Li2In2SiSe6 (space group Cc)
functional: r2SCAN+rVV10
V/N: 25 A^3/atom
observed: volume 25.07 Å³/atom (296 K, diffraction)

CuAg9Au2 (space group #2)
functional: DFT (r2SCAN)
Cu 3d PDOS at E_F (states/eV/Cu atom): 0.079
Ag 4d PDOS at E_F (states/eV/Ag atom): 0.039
Au 5d PDOS at E_F (states/eV/Au atom): 0.070

CuNbF6 (space group P-31c)
functional: r2SCAN shifted to the HSE06 gap
real part of the refractive index at 589 nm with the electric field perpendicular to c: 3.82
real part of the refractive index for E ∥ c at 589 nm: 5.15

NaSbTeS (space group #160)
functional: r2SCAN+rVV10
formation energy: -0.6 eV/atom

beta-BiB3O6 (space group #14)
functional: DFT (r2SCAN)
elastic constant C11: 181 GPa
elastic constant C12: 48.6 GPa
elastic constant C13: 53.2 GPa
elastic constant C22: 153 GPa
elastic constant C23: 87.3 GPa
elastic constant C33: 152 GPa

MgCo4Ge6 (space group #121)
functional: DFT (r2SCAN)
unscreened Drude plasma energy: 2.86 eV
lowest of the three principal unscreened plasma energies: 1.78 eV
energy of the lowest plasmon mode: 18.57 eV
solar-weighted absorptance of an optically thick sample: 53 %
visible light transmission (VLT) through a 10 nm film: 22 %
width of the hyperbolic frequency range: 0.00 eV

HgTl2Pb2 (space group #139)
functional: DFT (r2SCAN)
formation energy: 0.0 eV/atom

C6H9BBr3P (space group #14)
functional: r2SCAN+rVV10
n(C 2p) per atom summed over filled states: 3.2
n(H 1s) per atom summed over filled states: 0.7
VBM-referenced center of mass of the occupied H 1s partial DOS: -5.48 eV
n(B 2p) per atom summed over filled states: 2.3
n(P 3p) per atom summed over filled states: 2.7
n(Br 4p) per atom summed over filled states: 5.3

TiRhPt (space group #194)
functional: DFT (r2SCAN)
remark: metallic, and in good metals electrons carry most of the heat
electronic thermal conductivity κ_e at 300 K estimated using the Wiedemann-Franz law: 16 W/m·K
K/μ: 3.91
longitudinal acoustic velocity: 4.92 km s⁻¹
transverse sound velocity: 2.15 km s⁻¹
Debye-averaged speed of sound: 2.43 km s⁻¹
Debye characteristic temperature: 295 K
theoretical minimum κ_L: 0.85 W/m·K

NaCeMo2O8 (space group #82)
functional: r2SCAN+U
ab-plane effective electron mass: 2.8 m_0
electron effective mass along [001]: 29 m_0

Ca6SnGe2 (space group #71)
functional: DFT (r2SCAN)
V/N: 30 A^3/atom

RuAl3 (space group #63)
functional: DFT (r2SCAN)
C_abs/V of a small sphere in water (400–700 nm): 11 μm²/μm³
C_abs/V of a small sphere in water (700–1350 nm): 4.5 μm²/μm³

K2PuBr4Cl2 (space group #12)
functional: r2SCAN+rVV10
μ_0M: 0.16 T

Rb3CmP2S8 (space group #4)
functional: r2SCAN+rVV10
magnetic moment per Cm site: 6.74 μ_B

La2MgGa6 (space group #164)
functional: DFT (r2SCAN)
⟨V_Bader⟩(La): 23.3 Å^3
⟨V_Bader⟩(Mg): 6.9 Å^3
⟨V_Bader⟩(Ga): 22.8 Å^3

BaMgRuGa2 (space group #123)
functional: DFT (r2SCAN)
Ba 5d PDOS at E_F (states/eV/Ba atom): 0.62
Ru 4d PDOS at E_F (states/eV/Ru atom): 0.25
Ga 4s PDOS at E_F (states/eV/Ga atom): 0.006
Ga 4p PDOS at E_F (states/eV/Ga atom): 0.21